Simulation summary

ErAu2 (I4/mmm) was studied in optB88-vdW, where its a equals 3.708 Å and its c-axis lattice parameter equals 8.992 Å. In experiments on it, a = 3.662, c = 8.92 Å (MoSi2 type). zircon-type YAsO4 (I41/amd) was studied in r2SCAN+D3, where its a equals 7.044 Å and its c-axis lattice parameter equals 6.287 Å. Experiment gives YAsO4 (I41/amd) a = 7.046, c = 6.289 Å (single crystal, single-crystal X-ray diffraction). Within PBE0, filled skutterudite CeFe4P12 (Im-3) (on the r2SCAN structure) is found to have a calculated lowest direct bandgap of 2.21 eV. When it is measured, the optical gap is 0.23 eV (filled skutterudite, optical). alpha′-NaV2O5 was studied in DFT (PBEsol), where its optical dielectric constant equals 7.97. In the lab, NaV2O5 (Pmmn) shows an electronic permittivity of 3.9 (single crystal, along c, 300 K, oscillator fit to infrared reflectivity). Within OFR2, Ca2N (R-3m) is found to have a C33 of 58.9 GPa, a C44 of 4.0 GPa and a C66 of 39.4 GPa. ZrAu2 (I4/mmm) was studied in BLYP, where its spin contribution to the Zr magnetic moment equals 0.07 μB. stibnite Sb2S3 (Pnma) was studied in OFR2, where its longitudinal sound speed equals 3.12 km s⁻¹, its shear-wave speed equals 1.80 km s⁻¹ and its T_Debye equals 194 K. Experiment gives it a Debye temperature of 310 K (orthorhombic). Within r2SCAN0, Ba2Cu3O4Cl2 (I4/mmm) is found to have a volume per atom of 19.2 Å³/atom. When Ba2Cu3O4Cl2 (I4/mmm) is measured, the volume is 19.10 Å³/atom (diffraction). MnGa4 (Im-3m) was studied in HSEsol, where its a equals 5.576 Å. Experiment gives it a = 5.596 Å (cubic PtHg4 type, 300 K, powder X-ray diffraction). alpha-Al2O3 was studied in hybrid DFT (HSE06), where its volume per atom equals 8.5 Å³/atom. Measurements on it find a volume of 8.50 Å³/atom (diffraction). Within BLYP, rock-salt KCl (Fm-3m) (remark: without LO-TO splitting) is found to have a highest Γ-point phonon frequency of 118 1/cm. As measured, it has a highest zone-centre phonon of 145.4 cm⁻¹. Within B3LYP, alpha-Li2IrO3 (C2/m) is found to have a calculated bandgap energy of 1.97 eV. Experiment gives it a band gap of 0.34 eV (optical conductivity onset). anglesite (PbSO4) was studied in r2SCAN+D3, where its formation energy per atom equals -1.62 eV atom⁻¹. In experiments on it, the formation enthalpy is -219.9 kcal/mol (BaSO4 type, 298 K). Within AFQMC, under hydrostatic pressure, α-AgGaO2 (at the r²SCAN equilibrium geometry) (remark: in a supercell of 12 atoms, carried to the infinite crystal by the RPA) is found to have a compression modulus of 150 GPa. As measured, AgGaO2 (R-3m) has a bulk modulus of 169 GPa (3-layer polytype, powder, synchrotron XRD to 9.7 GPa). Within r2SCAN+D4, NaInSe2 (R-3m) is found to have a calculated bandgap energy of 1.49 eV. FeTe2O5Br (P21/c) was studied in HSEsol, where its calculated bandgap energy equals 2.88 eV.